First-principles data

Within r2SCAN+rVV10, Ti₂Pb₃O₇ (space group Cmc2₁) is found to have a formation enthalpy of -2.3 eV atom⁻¹.

GaRe (space group P6₃/mmc) was studied in DFT-r2SCAN, where its mean atomic volume equals 15 Å³/atom.

Within DFT-r2SCAN, HfPbBa₂O₆ (space group R3̄) is found to have a density of 8.32 g/cc, an E_compound − E_competing phases of -1 meV/atom and a crystal binding energy relative to isolated atoms of 5.82 eV atom⁻¹.

Within DFT-r2SCAN, Mo3Pt (space group P21/m) is found to have a formation enthalpy of -0.1 eV atom⁻¹.

Experimentally, PbTiO3 (I4/m) has a volume of 14.65 Å³/atom (293 K, diffraction). PX-phase lead titanium oxide was studied in DFT-HSE06, where its mean atomic volume equals 15 Å³/atom.

Within r2SCAN+rVV10, Rb3PdP (space group Cmcm) is found to have a mean atomic volume of 36 Å³/atom.

Al₂Cd₃Ag₁₂Mg₃ (space group R3̄m) was studied in DFT-r2SCAN, where its mean atomic volume equals 18 Å³/atom.

YTe₅ (space group P4/nmm) was studied in r2SCAN+rVV10, where its charge-current spin polarization Pj (majority spin positive) equals 0.0 %, its root-mean-square band velocity at EF equals 12.63 10⁵ m/s, its bulk resistivity times mean free path, ρ0λ equals 14.2 10⁻¹⁶ Ω m², its resistivity–mean free path product along the most favorable axis equals 9.5 10⁻¹⁶ Ω m², its highest Drude plasma frequency along any direction equals 8.64 eV and its average in-plane plasma frequency equals 8.64 eV.

Within anisotropic Eliashberg theory in PBEsol, Ta₂SnSe₄ (space group R3̄m) is found to have a superconducting transition temperature from anisotropic Eliashberg theory of 7.3 K.

When SnS (orthorhombic layered, Pnma) is measured, the smallest direct gap is 1.33 eV (single crystal, 300 K, spectroscopic ellipsometry). beta-SnS (space group Cmcm) was studied in r2SCAN+rVV10, where its calculated Eg^dir equals 0.91 eV.

Within DFT-r2SCAN, NiTaHfP (space group P2₁/m) is found to have a formation enthalpy of -0.9 eV atom⁻¹.

Cd₂Yb (space group P6₃/mmc) was studied in DFT-r2SCAN, where its bulk resistivity at room temperature equals 18 μΩ·cm.

copper tantalum telluride (space group P4̄3m) was studied in a calculation of effective masses (r2SCAN on HSE06's structure, without spin-orbit coupling), where its avg. mh* equals 0.617 m_e, its conduction-band density of states effective mass equals 2.408 m_e, its lightest principal electron mass equals 1.06 m_e, its largest principal value of the conduction-band effective mass tensor equals 1.06 m_e, its splitting between the lowest and next conduction bands at the conduction band minimum equals 0.53 eV and its valence-band DOS effective mass equals 1.403 m_e.

BeZn₂Te₃ (space group Cc) was studied in DFT-HSE06, where its mean atomic volume equals 27 Å³/atom.

Within DFT-r2SCAN, NiPS₄ (space group P4₂/mcm) is found to have a density of 2.13 g/cc, an E_compound − E_competing phases of 94 meV/atom and a crystal binding energy relative to isolated atoms of 3.56 eV atom⁻¹.

Experimentally, AgAsS2 (phase not stated) has a band gap of 2.08 eV (295 K, indirect, polarization perpendicular to crystal axis, indirect absorption edge). Within DFT-HSE06, AgAsS2 (space group C2/c) is found to have a calculated energy band gap of 1.2 eV.

Within r2SCAN+rVV10, GaNaK₂P₂ (space group Ibam) is found to have a calculated energy band gap of 1.8 eV.

Al₂PtSr (space group Cmcm) was studied in isotropic Eliashberg theory in r2SCAN, where its Tc obtained from the isotropic Eliashberg equations with the r²SCAN functional equals 0.2 K.

Within DFT-r2SCAN, Ni₂SmBaO₅ (space group P4/mmm) is found to have a formation enthalpy of -2.3 eV atom⁻¹.

Mo₄C₃ (space group P6̄m2) was studied in DFT-r2SCAN, where its density equals 8.62 g/cc, its E_compound − E_competing phases equals 301 meV/atom, its crystal binding energy relative to isolated atoms equals 6.33 eV atom⁻¹ and its density of states at the Fermi energy equals 0.54 per eV per atom.

ZrTe4 (space group P4/mcc) was studied in r2SCAN+rVV10, where its formation enthalpy equals -0.7 eV atom⁻¹.

Cu₂Ge (space group P4/nmm) was studied in DFT-PBEsol, where its formation enthalpy equals 0.0 eV atom⁻¹.

Within DFT-r2SCAN, Th₂KP₃ (space group P3̄m1) is found to have a mean atomic volume of 29 Å³/atom.

Be₂CaN₂ (space group P3̄m1) (temperature: 300, carriers: holes, doping: 19) was studied in DFT-r2SCAN, where its AMSET hole mobility along the second-best axis at room temperature equals 133 cm²/(V s), its relative contribution of polar optical phonons to hole scattering in the pure crystal at room temperature equals 89 %, its hole drift mobility μ computed using AMSET at a carrier density of 10¹⁹ cm⁻³ and 300 K equals 57 cm²/(V s), its AMSET electrical conductivity at room temperature for a hole concentration of 10¹⁹ cm⁻³ equals 92 S/cm, its maximum p-type thermoelectric figure of merit at room temperature (assumed κL) equals 0.46 and its hole deformation potential equals 2.5 eV.

Within r2SCAN, from the optical spectrum, BaNiP (space group P-6m2) is found to have an intraband plasma frequency of 3.95 eV.

Within DFT-HSE06, Bi₂La₄S₉ (space group Pnma) is found to have a calculated Eg^dir of 1.70 eV.

α-NaFeO2-type HfSrN₂ (space group R3̄m) was studied in DFT-HSE06, where its net magnetization equals 0.0 μB per atom.

BeZnS₂ (space group I4̄2d) was studied in DFT-r2SCAN, where its density equals 3.42 g/cc, its E_compound − E_competing phases equals 12 meV/atom and its crystal binding energy relative to isolated atoms equals 3.88 eV atom⁻¹.

CrB-type NbB (space group Cmcm) was studied in DFT-r2SCAN, where its formation enthalpy equals -0.9 eV atom⁻¹.

Within derived from perturbation theory for the dielectric response (r2SCAN), Ta₃O₇F (space group Amm2) is found to have a greatest of the three principal refractive indices of 2.32 and a maximum principal value of the tantalum Born effective charge tensor of 9.79 e.

Within a constant relaxation time in r2SCAN with spin-orbit coupling, CsLiCd2Bi2 (space group P-3m1) (temperature: 300, doping: 20) is found to have a S (n-type, 10²⁰ cm⁻³, 300 K, constant τ) of -50 μV/K and a constant-relaxation-time thermoelectric power for 10²⁰ holes/cm³ at room temperature of 137 μV/K.

Within DFT (LDA), GaBa₅ (space group P4/mmm) is found to have a calculated energy band gap of 0.0 eV.